formula & symmetry & case & functional & remark & ω$_{max}$(Γ) [1/cm] & experiment \\
\hline
NbZr2GeO8 & P-4m2 & - & MACE-MPA-0 (machine-learned potential) & without LO-TO splitting & 658 & - \\
ordered Cd$_{0.75}$Hg$_{0.25}$Se & P3m1 & - & GGA-PBEsol & without LO-TO splitting & 191 & - \\
Ge$_2$Sn$_9$C & P3m1 & - & GFN1-xTB (tight binding) & without LO-TO splitting & 544 & - \\
BiInAu$_4$ & R3 & uniaxially strained by +3% along [0001] & GGA-PBEsol & without LO-TO splitting & 183 & - \\
SnSi2 & I-4m2 & - & LDA & without LO-TO splitting & 448 & - \\
α-GaN & - & - & r²SCAN & without LO-TO splitting & 697 & highest zone-centre phonon 692 cm⁻¹ (300 K, inelastic x-ray scattering) \\
HgZn$_3$S$_3$Se & Pm & - & PET-OMat-S+D3(BJ) (machine-learned potential) & without LO-TO splitting & 315 & - \\
Pd$_3$FeB$_2$ & Fmm2 & - & SevenNet-l3i5 (machine-learned potential) & not the ground state; without LO-TO splitting & 399 & - \\